Computed values

Within HSE06, AgAlSiSe<sub>4</sub> [I-4] (uniaxial [001] strain of +2%) is found to have a calculated band gap of 2.89 eV.
Ba<sub>2</sub>Y<sub>2</sub>LiAg<sub>3</sub> [I4mm] (uniaxial [001] strain of -1%) was studied in WC+SOC, where its calculated band gap equals 0.00 eV.
Within HSE06, calcite-type ScBO<sub>3</sub> is found to have a calculated band gap of 6.29 eV.
Within SCAN, CsLaTe<sub>2</sub> [R3m] (+2.4% axial strain along [11-20] at fixed cross-section) is found to have a calculated band gap of 2.08 eV.
Within PBEsol+DMFT, Pt3Rh [P-6m2] (on the lattice of Pt3Au) is found to have a calculated band gap of 0.00 eV.
Within HSE06, K<sub>2</sub>Na<sub>4</sub>BiAs [Pmm2] is found to have a calculated band gap of 0.29 eV.
Within LDA, MgHgTe<sub>2</sub> [C2/m] is found to have a calculated band gap of 0.00 eV.
Within AM05, Ca4AsBiO [I4mm] (on the lattice of Ca4AsSbO) is found to have a calculated band gap of 0.97 eV.
LiCu2VSeS3 [Cm] was studied in r²SCAN, where its calculated band gap equals 1.04 eV.
CdSiS<sub>3</sub> [R-3] was studied in HSE06+D3, where its calculated band gap equals 2.35 eV.
zircon-type HfSiO<sub>4</sub> (external pressure of 10 GPa) was studied in HSE06, where its calculated band gap equals 6.99 eV. Measurements on HfSiO4 (amorphous) at ambient pressure find a band gap of 6.0 eV.
Within HSE06, Ti<sub>4</sub>TaWAl<sub>6</sub> [C2/m] is found to have a calculated band gap of 0.00 eV.
Within HSE06, cubic BAs (uniaxial [001] strain of +2%) is found to have a calculated band gap of 1.69 eV. Measurements on unstrained BAs (zincblende, F-43m) find a band gap of 1.83 eV (single crystal, UV-Vis transmission).
Cd4Zn2SeS3Te2 [C2] was studied in HSE06, where its calculated band gap equals 1.45 eV.
Within r²SCAN, Nb3Ru [C2/m] is found to have a calculated band gap of 0.00 eV.
Within B3PW91, BaAg<sub>2</sub>TiF<sub>8</sub> [P2/m] (under biaxial strain of +1.5% in the (100) plane, other dimensions fixed) is found to have a calculated band gap of 4.09 eV.
Within HSE06, MgZrPdAl [F-43m] (with the lattice vectors of MgZrPdZn) is found to have a calculated band gap of 0.00 eV.
Within HSE06, hcp Fe [P6<sub>3</sub>/mmc] ((11-20) in-plane biaxial strain of -1.5%) is found to have a calculated band gap of 0.00 eV. When unstrained Fe (Im-3m) is measured, the band gap is 0 eV (a metal, no gap).
Ca<sub>2</sub>PdZnP<sub>2</sub> [P-6m2] was studied in GGA-PBEsol, where its calculated band gap equals 0.00 eV.
CaCoCu2 [R3m, rhombohedral] was studied in HISS, where its calculated band gap equals 0.00 eV.
Within GFN1-xTB (tight binding), Mo3SSe4Te [Cm] (remark: doubtful: it relaxed to a cell whose proportions differ from the given one's by over 8%) is found to have a calculated band gap of 0.88 eV.
Within GGA-PBEsol, Fr2KInH2F4 [I4/mmm] is found to have a calculated band gap of 4.76 eV.
Within PBE0, ZnInGaTe<sub>2</sub>S<sub>2</sub> [P1] is found to have a calculated band gap of 2.59 eV.
BeZn<sub>3</sub>Te<sub>4</sub> [R3m] was studied in HSE06, where its calculated band gap equals 2.61 eV.
ZnHgTe<sub>2</sub> [P3m1] was studied in r2SCAN+SOC (remark: doubtful: the gap is so narrow that the bands may be crossed or inverted), where its calculated band gap equals 0.14 eV.
TiRhAs [F-43m] was studied in HSE06, where its calculated band gap equals 1.65 eV.
TaMo<sub>3</sub>CN [Imm2] was studied in HSEsol+SOC, where its calculated band gap equals 0.00 eV.
Bi2S2Se [R-3m] was studied in HSE06+D3(BJ), where its calculated band gap equals 1.20 eV.
ScBiO<sub>4</sub> [P2/c] was studied in HSE06, where its calculated band gap equals 2.79 eV.
Within TM, NiAuIn [Imma] is found to have a calculated band gap of 0.00 eV.
Within HSEsol, MnCuPtAu [Pmmm] (with the lattice vectors of MnIrPtAu) is found to have a calculated band gap of 0.00 eV.
Within PBEsol+DMFT, Ba2CrVSO5 [I4mm] (remark: not the ground state) is found to have a calculated band gap of 0.84 eV.